When Zn2GeSiP4 (I-4) is calculated with PET-OMAD-S+D3(BJ) (machine-learned potential), the bulk modulus B0 is 91 GPa.
We ran DFT-r2SCAN on Ti2WPd3Ge3 (Amm2) and found that its E_form is -0.43 eV/atom.
When Ag2ZnSiO4 (Pc) is calculated with DFT-HSE06, the lowest zone-center optical phonon frequency (negative if imaginary) is 45.87 cm-1.
When CaZr2SO8 (Cmmm) is calculated with HISS, the mean atomic volume is 11.2 Å^3/atom.
When Ru3Al5 (P4mm) is calculated with DFT-PBEsol (remark: without LO-TO splitting), the highest optical phonon frequency at Γ is 347 cm-1.
When LaRh2ZnIn2 (Cccm) is calculated with DFT-r2SCAN, the E_form is -0.55 eV/atom.
When HfSi (Pnma) is measured, the formation enthalpy is -142 kJ/mol (298 K). When FeB-type HfSi (Pnma) is calculated with PET-MAD-S 1.6 (machine-learned potential), the E_form is -0.86 eV/atom.
When C2N2 (Pbca) is calculated with r²SCAN+D3(BJ), the mean atomic volume is 16.3 Å^3/atom.
We ran MS-PBEl on HfSe (P-6m2) and found that its E_form is -1.17 eV/atom.
We ran DFT-HSE06 on SrSn2S3 (P-3m1) (on the lattice of CaSn2S3) and found that its calculated minimum direct energy gap is 0.822 eV.
In experiments on HfTiO4 (orthorhombic alpha-PbO2 type, disordered, Pbcn), the formation enthalpy is -2034 kJ/mol, or -3.513 eV/atom (powder, 298 K, oxide-melt solution calorimetry with tabulated oxide enthalpies). When HfTiO4 (P21/m) is calculated with DFT-PBEsol, the E_form is -3.36 eV/atom.
We ran SevenNet-l3i5 (machine-learned potential) on LaAgO (P4/nmm) (remark: without LO-TO splitting) and found that its highest optical phonon frequency at Γ is 441 cm-1.
When LuScNb2O8 (I-4m2) (on the lattice of LuScV2O8) is calculated with DFT-r2SCAN, the lowest zone-center optical phonon frequency (negative if imaginary) is -100.2 cm-1.
When PbSi7 (P3m1) is calculated with PET-OMAD-S (machine-learned potential) (remark: metallic, and in good metals electrons carry most of the heat; the lattice part leaves out scattering by electrons, so may be too high), the average κL at 300 K is 15.26 W m-1 K-1, the lattice thermal conductivity κ⊥ (normal to c) at 300 K is 21.23 W m-1 K-1, the κph ∥ c at 300 K is 3.320 W m-1 K-1 and the mean phonon thermal conductivity κph at 300 K, excluding phonon-isotope scattering is 15.80 W m-1 K-1.
When Hf4O (Pm-3m) is calculated with MACE-MPA-0 (machine-learned potential), the lowest zone-center optical phonon frequency (negative if imaginary) is 79.95 cm-1.
When Ag3AuSe2 (I4132) is measured, the formation enthalpy is -77.17 kJ/mol, or -0.1333 eV/atom (powder, 298.15 K, EMF of solid-state galvanic cells). We ran MACE-MPA-0 (machine-learned potential) on Ag3AuSe2 (R-3m) and found that its E_form is 0.00 eV/atom.
We ran DFT-PBEsol on LuY4 (I4/m) and found that its lowest zone-center optical phonon frequency (negative if imaginary) is 83.84 cm-1, its 300 K lattice-scattering resistivity in the basal plane is 43.85 micro-ohm cm, its c-axis electron-phonon resistivity at 300 K is 35.69 micro-ohm cm, its electron-phonon coupling strength λ is 0.528 and its electronic MFP λe (T = 300 K) is 2.961 nm.
When Zr3Sn (P63/mmc) is calculated with DFT-r2SCAN (remark: without LO-TO splitting), the highest optical phonon frequency at Γ is 203 cm-1.
We ran PET-OMAD-S (machine-learned potential) on cotunnite-type PbBr2 (Pnma) and found that its bulk modulus B0 is 20 GPa.
We ran DFT-PBEsol on ScRu6P4 (P-6m2) and found that its density of states within about 0.4 eV of the Fermi energy is 0.467 states/eV per atom.
When Y3PtAl3Si2 (P-62m) is calculated with SG4, the lowest zone-center optical phonon frequency (negative if imaginary) is 111.7 cm-1.
When LiAuH2 (R-3m) (-1.5% uniaxial strain along [0001]) is calculated with mBEEF, the mean atomic volume is 10.6 Å^3/atom.
When Ca4SeTe3 (Cmmm) is calculated with CAM-B3LYP (remark: without LO-TO splitting), the highest optical phonon frequency at Γ is 242 cm-1.
We ran DD-RSH-CAM+SOC on Cs2Ag2HfS4 (C222) and found that its calculated energy band gap is 3.92 eV.
We ran MACE-MPA-0 (machine-learned potential) on ZrTa2NbSi2 (Cm) and found that its lowest zone-center optical phonon frequency (negative if imaginary) is 82.17 cm-1.
When TaNi2Si2 (I4/mmm) is calculated with PET-OMat-S (machine-learned potential), the bulk modulus B0 is 198 GPa.
When BaRu2P2 (I4/mmm) is calculated with AM05 (remark: doubtful: it includes the strain energy of another functional's geometry), the E_form is -0.96 eV/atom.
When ZnV2O6 (C2) (-0.75% biaxial strain in the (100) plane) is calculated with PET-OMat-S (machine-learned potential), the mean atomic volume is 14.3 Å^3/atom.
When BaCoNiAs2 (I-4m2) (on the lattice of BaCoNiP2) is calculated with DFT-HSE06, the lowest zone-center optical phonon frequency (negative if imaginary) is 76.63 cm-1.
When CdGaAsS (R3m) is calculated with DFT (LDA) (remark: without LO-TO splitting), the highest optical phonon frequency at Γ is 322 cm-1.
As measured, PtGe2 (Pnnm) has a volume of 17.39 Å³/atom (diffraction). When PtGe2 (Fm-3m) is calculated with WC, the mean atomic volume is 18.1 Å^3/atom.
We ran DFT-r2SCAN on InAlPSb (R3m) (-1.2% biaxial strain in the (0001) plane) and found that its unit-cell edge length a is 4.178 angstrom, its c lattice constant is 21.30 angstrom, its theoretical density is 4.559 g/cm³, its average nearest-neighbour interatomic distance is 2.551 angstrom, its smallest first-neighbour distance of aluminum is 2.497 angstrom and its longest Al–neighbour distance in the first coordination sphere is 2.653 angstrom.